First-principles data

Q: What does r2SCAN0 give for F<sub>6</sub>Rb<sub>3</sub>Y (space group P2<sub>1</sub>/c, No. 14)?
A: The cell volume per atom is 20.6 A^3/atom.
As measured, F6Rb3Y (I4/mmm) has a volume of 20.16 Å³/atom (diffraction).

Task: estimate the optB86b-vdW result for 1T-molybdenum disulfide (space group P-3m1, No. 164).
Answer: cell volume per atom 17.6 A^3/atom
In the lab, MoS2 (R3m) shows a volume of 17.61 Å³/atom (diffraction).

Q: What does HSE06 hybrid DFT give for As<sub>2</sub>OSr<sub>4</sub> (space group I4/mmm, No. 139)?
A: The cell volume per atom is 27.4 A^3/atom.

Task: estimate the r2SCAN meta-GGA result for MgPd<sub>8</sub> (space group I4/mmm, No. 139).
Answer: cell volume per atom 15.0 A^3/atom

Q: What does r2SCAN+rVV10 give for Bi<sub>3</sub>S<sub>6</sub>Sm (space group P2<sub>1</sub>/m, No. 11)?
A: The cell volume per atom is 25.4 A^3/atom.

Q: What does revTPSS give for AlGe<sub>2</sub>U (space group P4/mmm, No. 123)?
A: The cell volume per atom is 18.0 A^3/atom.

Task: estimate the r2SCAN meta-GGA result for CuKTe<sub>2</sub> (space group P2<sub>1</sub>/c, No. 14).
Answer: cell volume per atom 33.1 A^3/atom

Q: What does rev-vdW-DF2 give for CdI2-type germanium diiodide?
A: The cell volume per atom is 35.7 A^3/atom.
In experiments on GeI2 (P-6m2), the volume is 32.94 Å³/atom (diffraction).

Task: estimate the r2SCAN+U result for K2CuF4 (space group Cmce).
Answer: cell volume per atom 15.5 A^3/atom
Experimentally, it has a volume of 15.85 Å³/atom (diffraction).

Task: estimate the r2SCAN meta-GGA result for zinc-blende GaP (space group F-43m).
Answer: cell volume per atom 20.2 A^3/atom
Experimentally, it has a volume of 20.24 Å³/atom (diffraction).

Q: What does r2SCAN meta-GGA give for Bi6TeO12 (space group R-3)?
A: The cell volume per atom is 15.6 A^3/atom.

Q: What does DFT (PBEsol) give for Ti3Al (space group P63/mmc)?
A: The cell volume per atom is 16.1 A^3/atom.
Experiment gives it a volume of 16.72 Å³/atom (300 K, diffraction).

Q: What does r2SCAN+U give for ZrVO3 (space group R3c)?
A: The cell volume per atom is 11.8 A^3/atom.

Q: What does r2SCAN meta-GGA give for O<sub>6</sub>P<sub>2</sub>Pd (space group Pmna, No. 53)?
A: The cell volume per atom is 13.6 A^3/atom.
Experimentally, it has a volume of 13.41 Å³/atom (diffraction).

Task: estimate the r2SCAN+rVV10 result for brownmillerite In<sub>2</sub>O<sub>5</sub>Sr<sub>2</sub>.
Answer: cell volume per atom 15.4 A^3/atom
In the lab, it shows a volume of 15.46 Å³/atom (diffraction).

Task: estimate the r2SCAN meta-GGA result for Al<sub>4</sub>Fe<sub>4</sub>Ga<sub>4</sub>Sc (space group I4/mmm, No. 139).
Answer: cell volume per atom 14.3 A^3/atom

Task: estimate the r2SCAN meta-GGA result for B<sub>2</sub>Co<sub>13</sub>Nd<sub>3</sub> (space group P6/mmm, No. 191).
Answer: cell volume per atom 13.3 A^3/atom
Experimentally, it has a volume of 13.35 Å³/atom (diffraction).

Q: What does r2SCAN meta-GGA give for Sc3Al5O12 (space group Ia-3d)?
A: The cell volume per atom is 9.9 A^3/atom.

Q: What does r2SCAN+D4 give for cadmium hydroxychloride (space group P6<sub>3</sub>mc, No. 186)?
A: The cell volume per atom is 14.8 A^3/atom.
In the lab, it shows a volume of 14.87 Å³/atom (diffraction).

Q: What does r2SCAN meta-GGA give for RuSn<sub>2</sub> (space group I4/mcm, No. 140)?
A: The cell volume per atom is 19.6 A^3/atom.
As measured, RuSn2 (I4/mcm) has a volume of 19.37 Å³/atom (diffraction).

Q: What does r2SCAN+rVV10 give for Bi<sub>2</sub>In<sub>2</sub>Te<sub>5</sub> (space group P-3m1, No. 164)?
A: The cell volume per atom is 32.6 A^3/atom.

Task: estimate the rev-vdW-DF2 result for CuFSSr (space group P4/nmm, No. 129).
Answer: cell volume per atom 16.7 A^3/atom
As measured, CuFSSr (P4/nmm) has a volume of 16.94 Å³/atom (diffraction).

Q: What does r2SCAN meta-GGA give for B2 RuSc (space group Pm-3m, No. 221)?
A: The cell volume per atom is 16.3 A^3/atom.
In the lab, RuSc (Pm-3m) shows a volume of 16.43 Å³/atom (diffraction).

Task: estimate the r2SCAN meta-GGA result for HgNa<sub>2</sub>SiTe<sub>4</sub> (space group I-42m, No. 121).
Answer: cell volume per atom 30.2 A^3/atom